Within HSE, Cs2GeF6 in Fm-3m is found to have a theoretical direct band gap of 8.86 eV. RhIrTe4 in Pmn2_1 was studied in HSE, where its theoretical bandgap equals 0.00 eV. CsTa(BO3)2 in R-3m was studied in r²SCAN, where its net magnetic moment μ equals 0.00 μB/atom. AcSn2IBr6 in P2_1/m was studied in r²SCAN+rVV10, where its formation energy equals -1.39 eV/atom. SrBe2N2 in I4/mcm (without spin polarization) was studied in r²SCAN, where its formation energy equals -1.22 eV/atom. wurtz-stannite AgCd2GaS4 was studied in HSE, where its theoretical bandgap equals 2.25 eV. In experiments on it, the band gap is 2.15 eV (300 K). Na2AgCl3 in I4/mmm was studied in HSE, where its theoretical direct band gap equals 5.30 eV. Ca3SbCl3 in Pm-3m was studied in HSE, where its theoretical bandgap equals 2.68 eV. Within HSEsol, Rb2CdSiS4 in I-42m is found to have a volume per atom of 25.3 Å3/atom. KOH in I4/m was studied in GGA-PBE, where its formation energy equals -1.28 eV/atom. Experimentally, KOH (crII) has a formation enthalpy of -424.58 kJ/mol, or -1.4668 eV/atom (298.15 K). Within r²SCAN, Cs2TcF6 in P-3m1 is found to have a density of 4.68 g/cm³, a decomposition energy (negative if stable) of -63 meV per atom and an E_coh of 4.32 eV/atom. Within r²SCAN, Cu2TaNbO6 in R-3 is found to have a density of 7.49 g/cm³, a decomposition energy (negative if stable) of 80 meV per atom and an E_coh of 6.09 eV/atom. Within r²SCAN, Lu4NbTl3 in I4/mcm is found to have a formation energy of -0.24 eV/atom. Within r²SCAN, Sr4TiRu3O12 in P2_1/c is found to have a formation energy of -2.41 eV/atom. Sr2LuNbO6 double perovskite was studied in r²SCAN, where its shear modulus of elasticity equals 84 GPa and its Young's modulus equals 213 GPa. Within r²SCAN, Rb2PdVBr6 in P4/mmm is found to have a volume per atom of 29.3 Å3/atom. Y6OsCd2 in Immm was studied in r²SCAN, where its theoretical bandgap equals 0.00 eV. Within r²SCAN, Fe2MnGa in P4/mmm (without spin polarization) is found to have a formation energy of 0.49 eV/atom. CuNbO3F in P-1 was studied in r²SCAN, where its formation energy equals -2.29 eV/atom. ThRu in Pnma was studied in r²SCAN, where its volume per atom equals 22.4 Å3/atom. Within r²SCAN+rVV10, Bi4GeTe7 in P3m1 is found to have a volume per atom of 33.6 Å3/atom. Within r²SCANh, VCl4 in P2/m is found to have a r²SCANh bandgap Eg of 2.05 eV and a difference between the direct and fundamental band gaps (r2SCANh) of 0.13 eV. Li7TbCd2 in P4/mmm was studied in r²SCAN, where its volume per atom equals 21.2 Å3/atom. Within r²SCAN, Fe3Sb in I4/mmm is found to have a formation energy of 0.14 eV/atom.